formula; space group; system; functional; remark; result; measured
ordered Cs0.5Rb0.5Mg0.75Cd0.25P; Fmm2, no. 42; -; r²SCAN; -; "density 3.649 g/cm³; avg. NN distance r_NN 2.940 angstrom; length of lattice vector a 9.006 angstrom; cell length b 9.011 angstrom; c lattice constant 16.73 angstrom; average distance between Mg and its 4 nearest neighbours 2.651 angstrom"; -
AtBiS; P2_1/m, no. 11; uniaxial [100] strain of +3%; LDA; -; minimum optical phonon frequency ω_min at the Γ point (imaginary modes negative) 34.87 cm^-1; -
Ag5GaSr; I-4m2, no. 119; -; HSE12s; -; electronic density of states near the Fermi level (within about 0.2 eV) 0.292 states/eV per atom; -
S; P3_221, no. 154; uniaxial [0001] strain of +0.75%; LDA; doubtful: it relaxed to a cell whose proportions differ from the given one's by over 8%; V/N 21 Å³ per atom; unstrained S (Fddd): volume = 25.78 Å³/atom (diffraction)
chalcopyrite CuInSe2; I-42d, no. 122; -; N12; -; V/N 24 Å³ per atom; volume = 24.29 Å³/atom (diffraction)
CdNi6Ti; P4/mmm, no. 123; -; PBEsol+SOC; -; "electronic density of states near the Fermi level (within about 0.2 eV) 1.048 states/eV per atom; maximum local spin moment 0.241 Bohr magnetons; largest absolute orbital contribution to an atom's magnetic moment 0.026 Bohr magnetons"; -
As2IrRuSr; I-4m2, no. 119; -; OFR2; -; E_form -0.7 eV atom⁻¹; -
CuMo4Pt3; Cmm2, no. 35; in the Mo4Pt3Ag lattice; rev-vdW-DF2; -; computed bandgap energy 0.0 eV; -